Within r2SCAN, monoclinic intermetallic Zr$_{4}$AgCu (space group C2/m) ((010) biaxial strain, ε = +2.25%) is found to have an a-axis length of 12.22 angstrom, a b-axis lattice constant of 3.186 angstrom, a lattice parameter c of 6.675 angstrom, a calculated density of 7.117 g cm⁻³, an average nearest-neighbor distance ⟨d$_{NN}$⟩ of 2.941 angstrom and a distance from copper to the closest atom in its first coordination shell of 2.917 angstrom. Within PBE, hexagonal intermetallic Nb$_{2}$VCo$_{6}$Ni$_{3}$ (space group P6$_{3}$mc) is found to have an a-axis length of 4.678 angstrom and a lattice parameter c of 15.40 angstrom. Ta3W2Cr3N4 (space group P4mm) (-1.2% biaxial strain in the (001) plane) was studied in PBE, where its a-axis length equals 2.990 angstrom, its lattice parameter c equals 15.14 angstrom, its calculated density equals 13.78 g cm⁻³, its average nearest-neighbor distance ⟨d$_{NN}$⟩ equals 2.114 angstrom, its distance from tantalum to the closest atom in its first coordination shell equals 2.141 angstrom and its maximum first-shell bond length around tantalum equals 2.335 angstrom. Within PBE, orthorhombic Ba$_{2}$BiTaO$_{6}$ (barium bismuth tantalum oxide) (space group Pmm2) ((100) biaxial strain, ε = +4.5%) is found to have an a-axis length of 4.007 angstrom, a b-axis lattice constant of 8.403 angstrom, a lattice parameter c of 5.824 angstrom, a calculated density of 6.440 g cm⁻³, an average nearest-neighbor distance ⟨d$_{NN}$⟩ of 2.144 angstrom and a distance from bismuth to the closest atom in its first coordination shell of 2.199 angstrom. Within PBE, hexagonal LaCoSb (lanthanum cobalt antimonide) (space group P6$_{3}$/mmc) is found to have an a-axis length of 4.402 angstrom and a lattice parameter c of 17.10 angstrom. Li2PdP2O7 (space group Imma) (+0.75% uniaxial strain along [100]) was studied in PBE, where its a-axis length equals 6.554 angstrom, its b-axis lattice constant equals 13.15 angstrom, its lattice parameter c equals 7.275 angstrom, its calculated density equals 3.116 g cm⁻³, its average nearest-neighbor distance ⟨d$_{NN}$⟩ equals 1.656 angstrom and its distance from lithium to the closest atom in its first coordination shell equals 1.974 angstrom. Experimentally, Li2PdP2O7 (Imma) has a = 12.586, b = 7.495, c = 5.812 Å (powder XRD, on the paper's own axes). W3ReS8 (space group P-6m2, hexagonal) (under 1.5 GPa) was studied in PBE+D3(BJ), where its a-axis length equals 3.134 angstrom, its lattice parameter c equals 23.71 angstrom, its calculated density equals 8.183 g cm⁻³, its average nearest-neighbor distance ⟨d$_{NN}$⟩ equals 2.400 angstrom and its average of the 6 shortest interatomic distances from the W site equals 2.402 angstrom. AgMnHf2F11 (space group C2/m) was studied in PBE+U, where its a-axis length equals 9.427 angstrom, its b-axis lattice constant equals 7.032 angstrom, its lattice parameter c equals 7.822 angstrom and its conventional-cell β equals 115.8 deg. Within PBE, tetragonal LiVO$_{2}$ (lithium vanadium oxide) (space group I4$_{1}$/amd) (uniaxial strain ∥ [110]: +2.4%) is found to have an a-axis length of 5.859 angstrom, a lattice parameter c of 8.302 angstrom, a calculated density of 4.192 g cm⁻³, an average nearest-neighbor distance ⟨d$_{NN}$⟩ of 2.026 angstrom, a distance from vanadium to the closest atom in its first coordination shell of 2.011 angstrom and a maximum first-shell bond length around vanadium of 2.051 angstrom. In experiments on unstrained LiVO2 (R-3m), the density is 4.4 g/cm³. Within PBEsol, cubic intermetallic Fe$_{3}$Ni (space group Fm-3m) (at p = 9 GPa) is found to have an a-axis length of 5.546 angstrom, a calculated density of 8.808 g cm⁻³, an average nearest-neighbor distance ⟨d$_{NN}$⟩ of 2.402 angstrom, a distance from nickel to the closest atom in its first coordination shell of 2.402 angstrom, a maximum first-shell bond length around nickel of 2.402 angstrom and a ΔV/V$_{0}$ of -3.912 %. Within PBE+D3(BJ), trigonal In$_{3}$GaSe$_{3}$S (space group P3m1) is found to have an a-axis length of 3.919 angstrom, a lattice parameter c of 16.41 angstrom, a calculated density of 5.198 g cm⁻³, an average nearest-neighbor distance ⟨d$_{NN}$⟩ of 2.582 angstrom, a distance from indium to the closest atom in its first coordination shell of 2.544 angstrom and a maximum first-shell bond length around indium of 2.790 angstrom. monoclinic Sn$_{3}$GeSi$_{2}$N$_{8}$ (space group Pm) ((001) biaxial strain, ε = -0.75%) was studied in PBE, where its a-axis length equals 8.223 angstrom, its b-axis lattice constant equals 3.179 angstrom, its lattice parameter c equals 8.375 angstrom, its calculated density equals 5.126 g cm⁻³, its average nearest-neighbor distance ⟨d$_{NN}$⟩ equals 1.843 angstrom and its distance from tin to the closest atom in its first coordination shell equals 1.995 angstrom. Within PBE, orthorhombic HfTiGe$_{2}$Si$_{2}$ (space group F222) ((010) biaxial strain, ε = -0.8%) is found to have an a-axis length of 5.007 angstrom, a b-axis lattice constant of 8.670 angstrom, a lattice parameter c of 8.840 angstrom, a calculated density of 7.405 g cm⁻³, an average nearest-neighbor distance ⟨d$_{NN}$⟩ of 2.630 angstrom and a distance from titanium to the closest atom in its first coordination shell of 2.648 angstrom. hexagonal intermetallic ThGa$_{2}$ (space group P6/mmm) ((0001) biaxial strain, ε = +0.75%) was studied in PBEsol, where its a-axis length equals 4.252 angstrom, its lattice parameter c equals 4.159 angstrom, its calculated density equals 9.474 g cm⁻³, its average nearest-neighbor distance ⟨d$_{NN}$⟩ equals 2.709 angstrom, its distance from gallium to the closest atom in its first coordination shell equals 2.455 angstrom and its maximum first-shell bond length around gallium equals 2.455 angstrom. When unstrained ThGa2 (P6/mmm) is measured, a = 4.249, c = 4.253 Å (diffraction). Within PBE, orthorhombic ordered Sn$_{0.25}$Si$_{0.75}$O$_{2}$ (space group Fmm2) (at p = 1 GPa) is found to have an a-axis length of 5.465 angstrom, a b-axis lattice constant of 13.07 angstrom, a lattice parameter c of 13.65 angstrom, a calculated density of 2.255 g cm⁻³, an average nearest-neighbor distance ⟨d$_{NN}$⟩ of 1.646 angstrom and a distance from oxygen to the closest atom in its first coordination shell of 1.608 angstrom. Within r2SCAN, Si3C2Ge (space group P3m1) is found to have an a-axis length of 3.058 angstrom, a lattice parameter c of 19.35 angstrom, a calculated density of 3.833 g cm⁻³ and an average nearest-neighbor distance ⟨d$_{NN}$⟩ of 2.062 angstrom. monoclinic GaAl$_{2}$N$_{3}$ (gallium aluminum nitride) (space group Cm) (Cm-ordered, unlike-pair fraction 44%) was studied in PBEsol, where its a-axis length equals 11.48 angstrom, its b-axis lattice constant equals 3.135 angstrom, its lattice parameter c equals 7.421 angstrom, its calculated density equals 4.260 g cm⁻³, its average nearest-neighbor distance ⟨d$_{NN}$⟩ equals 1.901 angstrom and its conventional-cell β equals 104.8 deg. monoclinic CaMgCl$_{4}$ (calcium magnesium chloride) (space group C2/m) was studied in PBE+D3(BJ), where its a-axis length equals 13.36 angstrom, its b-axis lattice constant equals 3.836 angstrom, its lattice parameter c equals 6.706 angstrom, its calculated density equals 2.296 g cm⁻³, its average nearest-neighbor distance ⟨d$_{NN}$⟩ equals 2.552 angstrom and its conventional-cell β equals 119.8 deg. Pb2SnHfO6 (space group R3m) was studied in PBE, where its a-axis length equals 5.862 angstrom, its lattice parameter c equals 14.57 angstrom, its calculated density equals 9.276 g cm⁻³ and its average nearest-neighbor distance ⟨d$_{NN}$⟩ equals 2.138 angstrom. trigonal ordered In$_{0.5}$Sc$_{0.5}$N (space group P3m1) ((0001) biaxial strain, ε = -1%) was studied in PBEsol, where its a-axis length equals 3.500 angstrom, its lattice parameter c equals 5.531 angstrom, its calculated density equals 5.314 g cm⁻³, its average nearest-neighbor distance ⟨d$_{NN}$⟩ equals 2.105 angstrom, its distance from nitrogen to the closest atom in its first coordination shell equals 2.092 angstrom and its maximum first-shell bond length around nitrogen equals 2.174 angstrom. Within PBEsol, alpha-caesium lead triiodide (space group Pm-3m) is found to have an a-axis length of 6.261 angstrom, a calculated density of 4.876 g cm⁻³, an average nearest-neighbor distance ⟨d$_{NN}$⟩ of 3.390 angstrom and a d$_{min}$(Pb–any atom) of 3.131 angstrom. As measured, CsPbI3 (Pm-3m) has a = 6.289 Å (cubic perovskite). rhombohedral PbZnTe$_{2}$ (lead zinc telluride) (space group R-3m) was studied in PBEsol, where its a-axis length equals 4.231 angstrom, its lattice parameter c equals 21.28 angstrom, its calculated density equals 7.970 g cm⁻³ and its average nearest-neighbor distance ⟨d$_{NN}$⟩ equals 2.947 angstrom. monoclinic sodium monosilicide (space group C2/c) ((001) biaxial strain, ε = +2.4%) was studied in PBEsol, where its a-axis length equals 12.17 angstrom, its b-axis lattice constant equals 6.538 angstrom, its lattice parameter c equals 10.90 angstrom, its calculated density equals 1.792 g cm⁻³, its average nearest-neighbor distance ⟨d$_{NN}$⟩ equals 2.655 angstrom and its distance from silicon to the closest atom in its first coordination shell equals 2.392 angstrom. In the lab, NaSi (C2/c) shows a = 12.16, b = 6.55, c = 11.14 Å (powder XRD, on the paper's own axes). monoclinic ZrTi$_{6}$PtSi$_{8}$ (zirconium titanium platinum silicide) (space group Pm) was studied in r2SCAN, where its a-axis length equals 5.020 angstrom, its b-axis lattice constant equals 3.683 angstrom, its lattice parameter c equals 13.11 angstrom, its calculated density equals 5.467 g cm⁻³, its average nearest-neighbor distance ⟨d$_{NN}$⟩ equals 2.490 angstrom and its conventional-cell β equals 90.94 deg.